First-principles data

When a two-dimensional structure of Ge2Bi2Se5 (-0.5% biaxial strain in its plane) is calculated with HSE06, the electron affinity χ is 4.72 eV.

We ran AM05 on cubic inverse perovskite Ca3GeO (remark: doubtful: it includes the strain energy of another functional's geometry) and found that its enthalpy of formation is -1.55 eV/atom.

We ran PET-MAD-S 1.6 (machine-learned potential) on tetragonal ordered ZnS0.5Se0.25Te0.25 [#121] and found that its single-crystal elastic constant C44 is 40.84 GPa, its Hill-averaged Poisson ratio is 0.292, its longitudinal wave velocity of the polycrystalline aggregate is 4.569 km/s, its transverse wave speed cT in a polycrystalline solid is 2.475 km/s and its Debye temperature ΘD from the average sound velocity is 291.4 K.

We ran GW (G0W0@HSE06) on Bi6O8Te [R-3] and found that its threshold energy for strong absorption (10 per micrometer) is 3.354 eV, its reflectance at 589 nm is 19.59 %, its index of refraction at 589 nm is 2.588, its k at 589 nm is 0.000, its index of refraction at 193 nm is 1.999 and its k at 193 nm is 1.500.

We ran rigid-ion Morse (force field) on LN-type ZnSnO3 and found that its average volume per atom is 11.0 Å3/atom.

When monoclinic LaMnOTe2 [#12] is calculated with r2SCAN, the average volume per atom is 23.4 Å3/atom.

When HgCr2O4 [I41/amd] (-3% biaxial strain in the (100) plane, other dimensions held) is calculated with HISS, the calculated Eg^dir is 4.164 eV and the maximum local spin moment is 2.455 μ_B. Experiment gives HgCr2O4 (Fd-3m) an ordered moment of 1.74 μB (for Cr, assuming a single magnetic phase, at a low temperature, by neutron diffraction, on a polycrystal).

When Mn2C [Pnnm] (+1.6% uniaxial strain along [010]) is calculated with PBEsol, the average volume per atom is 9.4 Å3/atom.

We ran r2SCAN+D3(BJ)-ATM on thiourea (CH4N2S) phase VI [#62] (at 4 GPa) and found that its electron effective mass m* is 1.63 m_e.

We ran PET-OMat-S (machine-learned potential) on orthorhombic InTaO4 [#63] and found that its average volume per atom is 15.5 Å3/atom. When InTaO4 (P2/c) is measured, the volume is 11.98 Å³/atom (diffraction).

When orthorhombic ScHfAu4Si2 [#38] is calculated with PBEsol, the DOS within ~0.2 eV of EF is 0.311 states/eV per atom.

When rhombohedral MoAl5 [#155] is calculated with HSE06, the compression modulus is 129 GPa.